Ruddlesden–Popper Cr3Sr4O10 / r2SCAN meta-GGA / magnetic moment: 0.00 μB per atom
orthorhombic Ga2Ta3Hf(021) surface (Fmm2, No. 42) / r2SCAN meta-GGA / surface energy: 2.72 J/m²
trigonal V2Tl4O7(10-10) surface (P-3m1, No. 164) / r2SCAN meta-GGA / surface energy: 0.28 J/m²
rhombohedral Hf4N3(10-14) surface (R3m, No. 160) / r2SCAN meta-GGA / surface energy: 2.05 J/m²
tetragonal IrFe8 (I4/mmm, No. 139) / r2SCAN meta-GGA / lowest optical vibration at Γ: 110 cm⁻¹ / highest vibration at Γ, without the longitudinal shift: 333 cm⁻¹
tetragonal Fe2LiF6 (P4_2nm, No. 102) / r2SCAN+U / bulk modulus: 80 GPa
Na2HgGeSe4 (I-4) / r2SCAN meta-GGA / shear modulus: 7 GPa / Young's modulus: 19 GPa
monoclinic Lu6Ge4O17 (P2/c, No. 13) / r2SCAN meta-GGA / volume: 13.6 Å³ per atom; vs expt.: volume = 13.47 Å³/atom (diffraction)
LaYO3 (Ibca) / HSE06 hybrid DFT / volume: 16.5 Å³ per atom
Sr2BiIrO6 (R-3) / r2SCAN meta-GGA / bulk modulus: 133 GPa
hexagonal GaCuHf(11-24) surface (P6_3/mmc, No. 194) / r2SCAN meta-GGA / surface energy: 1.84 J/m²
trigonal Cd3Te2S(01-14) surface (P3m1, No. 156) / r2SCAN+rVV10 / surface energy: 0.37 J/m²
AlAsO3 (R-3) / the RPA on formation and cohesion (on r2SCAN's orbitals) (remark: from grey As) / formation energy by the RPA: -2.39 eV per atom
monoclinic NbTiAlO6(110) surface (Pc, No. 7) / r2SCAN meta-GGA / surface energy: 1.10 J/m²
cubic Fe16Hf6Si7 (Fm-3m, No. 225) / r2SCAN meta-GGA / density: 9.30 g/cm³ / energy above competing phases: 63 meV/atom / cohesive energy: 5.42 eV/atom / states at Fermi level: 0.69 per eV per atom
orthorhombic Sb2Se5 (Fdd2, No. 43) / r2SCAN+rVV10 / density: 5.15 g/cm³ / energy above competing phases: 73 meV/atom / cohesive energy: 2.86 eV/atom
hexagonal Zn2Pt3Tb(0001) surface (P6_3/mmc, No. 194) / r2SCAN meta-GGA / surface energy: 1.41 J/m²
tetragonal Os2ThGe2 (I4/mmm, No. 139) / r2SCAN+DMFT at 600 K with a fixed double counting, paramagnetic / paramagnet's gap by DMFT: 0.0 eV / mass enhancement by DMFT: 1.04 / electronic heat capacity coefficient γ by DMFT, per formula unit: 5.1 mJ/(mol K²) / largest instantaneous local moment along one axis by DMFT: 1.49 μB / paramagnet's largest lasting local moment along one axis by DMFT: 0.05 μB
Mn3Ga2O8 (C2/m) / r2SCAN meta-GGA / calculated band gap: 0.79 eV
monoclinic BeGeAsP (Cc, No. 9) / r2SCAN+rVV10 / volume: 18.4 Å³ per atom
tetragonal ZnSe2 (P-42_1m, No. 113) / a learned potential, harmonic, on a structure that the potential relaxed and DFT didn't / lowest optical phonon at Γ (negative if imaginary) by a learned potential: 66 cm⁻¹ / highest phonon at Γ without the LO shift by a learned potential: 287 cm⁻¹ / lowest phonon among the waves that double the cell (negative if imaginary) by a learned potential: 37 cm⁻¹ / most imaginary phonon (negative, or 0 if there is none) by a learned potential: 0 cm⁻¹ / top of the phonon spectrum by a learned potential: 290 cm⁻¹ / mean phonon frequency by a learned potential: 154 cm⁻¹
rhombohedral InCdSbTe (R3m, No. 160) / AFQMC on cohesion (against r2SCAN+rVV10) / correction by AFQMC to the cohesive energy: -0.08 eV per atom
GeI3 (R-3), (02-21) surface / r2SCAN+rVV10 / surface energy: 0.12 J/m²
LiPN2 (I-42d) / HSE06 hybrid DFT / formation energy: -0.89 eV per atom